{"formula": "Sn2GeSi", "sg": "P3m1", "case": "under -0.75% of biaxial strain in the (0001) plane", "xc": "DFT (PBE)", "lattice constant a [Å]": 4.295, "lattice constant c [Å]": 7.135}
{"formula": "Si2GeSn", "sg": "P3m1", "xc": "DFT (LDA)", "lattice constant a [Å]": 4.032, "lattice constant c [Å]": 13.32}
{"formula": "ordered TaW0.5Mo0.5P2", "sg": "Cm", "case": "substitutional arsenic on the phosphorus site (next to 2 Mo and 4 Ta), 8.33% As substitution", "xc": "DFT (r2SCAN)", "lattice constant a [Å]": 8.669, "lattice constant b [Å]": 3.284, "lattice constant c [Å]": 8.647, "mean distance from the doped site to its 6 nearest neighbours [Å]": 2.552, "change in volume per atom [%]": 0.881}
{"formula": "Ga2AlSb3", "sg": "Pm", "xc": "DFT (r2SCAN)", "lattice constant a [Å]": 7.528, "lattice constant b [Å]": 4.354, "lattice constant c [Å]": 10.65}
{"formula": "SnSSe", "sg": "P3m1", "xc": "PBE+D3(BJ)", "lattice constant a [Å]": 3.755, "lattice constant c [Å]": 11.80, "density [g/cm³]": 5.292, "mean distance to the nearest neighbour [Å]": 2.644, "mean spacing of the layers [Å]": 5.902}
{"formula": "A15 V3Sn", "xc": "DFT (PBE)", "lattice constant a [Å]": 4.960, "density [g/cm³]": 7.390, "mean distance to the nearest neighbour [Å]": 2.553, "mean distance from V to its 14 nearest neighbours [Å]": 2.882, "expt.": "a = 4.98 Å (diffraction)"}
{"formula": "Ti3MoSi2C6", "sg": "C2", "xc": "DFT (r2SCAN)", "lattice constant a [Å]": 10.24, "lattice constant b [Å]": 4.576, "lattice constant c [Å]": 6.547}
{"formula": "ScCu2InO4", "sg": "C2/m", "xc": "DFT (PBEsol)", "lattice constant a [Å]": 11.59, "lattice constant b [Å]": 3.256, "lattice constant c [Å]": 5.670, "density [g/cm³]": 5.521, "mean distance to the nearest neighbour [Å]": 1.901, "β of the conventional cell [°]": 99.56}
{"formula": "In2Ga4PSb5", "sg": "Pm", "xc": "DFT (PBE)", "lattice constant a [Å]": 7.653, "lattice constant b [Å]": 4.406, "lattice constant c [Å]": 10.84}
{"formula": "ZrTiGe2Si2", "sg": "F222", "xc": "DFT (PBE)", "lattice constant a [Å]": 5.068, "lattice constant b [Å]": 8.679, "lattice constant c [Å]": 8.936, "density [g/cm³]": 5.755, "mean distance to the nearest neighbour [Å]": 2.658, "shortest distance between two atoms [Å]": 2.647}
{"formula": "WGeSi", "sg": "P4/mmm", "case": "Zn substituting for Si, 12.5% Zn", "xc": "DFT (PBEsol)", "lattice constant a [Å]": 3.251, "lattice constant c [Å]": 8.067, "mean distance from the doped site to its 10 nearest neighbours [Å]": 2.665, "change in volume per atom [%]": 0.469}
{"formula": "WReO6", "sg": "P4/mmm", "xc": "DFT (PBEsol)", "lattice constant a [Å]": 5.356, "lattice constant c [Å]": 3.786}
{"formula": "SnPtTe4", "sg": "P2/m", "xc": "PBE+D3(BJ)", "lattice constant a [Å]": 5.382, "lattice constant b [Å]": 4.144, "lattice constant c [Å]": 7.262}
{"formula": "β-Zr2N2S", "xc": "DFT (LDA)", "lattice constant a [Å]": 3.571, "lattice constant c [Å]": 12.62, "density [g/cm³]": 5.777, "mean distance to the nearest neighbour [Å]": 2.241, "shortest distance between two atoms [Å]": 2.108, "expt.": "a = 3.602, c = 12.817 Å (powder, diffraction)"}
{"formula": "GeSe", "case": "2D sheet", "xc": "DFT (PBEsol)", "lattice constant a [Å]": 3.946, "lattice constant b [Å]": 4.071, "mean distance to the nearest neighbour [Å]": 2.505, "height between the outermost atoms [Å]": 2.633, "mean distance from Ge to its 5 nearest neighbours [Å]": 2.776}
{"formula": "double perovskite MgLa2TiO6", "xc": "DFT (PBEsol)", "lattice constant a [Å]": 5.529, "lattice constant b [Å]": 5.578, "lattice constant c [Å]": 9.574, "density [g/cm³]": 6.136, "mean distance to the nearest neighbour [Å]": 2.053, "β of the conventional cell [°]": 125.2, "expt.": "a = 5.564 Å (powder XRD, on the paper's own axes)"}